Simulation summary

Al2B4P5N (space group Cm, monoclinic)
functional: PET-MAD-S 1.6 (machine-learned potential)
longitudinal wave speed cL in a polycrystal: 10.30 km s⁻¹
vt (polycrystal): 6.278 km s⁻¹
Debye characteristic temperature from elastic data: 882.7 K

monoclinic GaInO3 (space group C2/m, monoclinic), (100) slab, slab thickness = 19.1 Å
functional: HSE06@PBE
IP: 7.92 eV

FeTeS (space group P2_1/c, monoclinic), (010) slab, slab thickness = 8.9 Å
functional: DFT-PBE
remark: doubtful
N(E) within ~0.2 eV of EF: 0.680 states/eV per atom

Sc2MgSe4 (space group I4_1/amd, tetragonal)
functional: PBE0
theoretical widest DOS gap near the Fermi level EF: 2.747 eV
theoretical highest occupied to lowest unoccupied eigenvalue gap: 2.747 eV
expt.: Sc2MgSe4 (Fd-3m): band gap 2.3 eV (powder, optical absorption)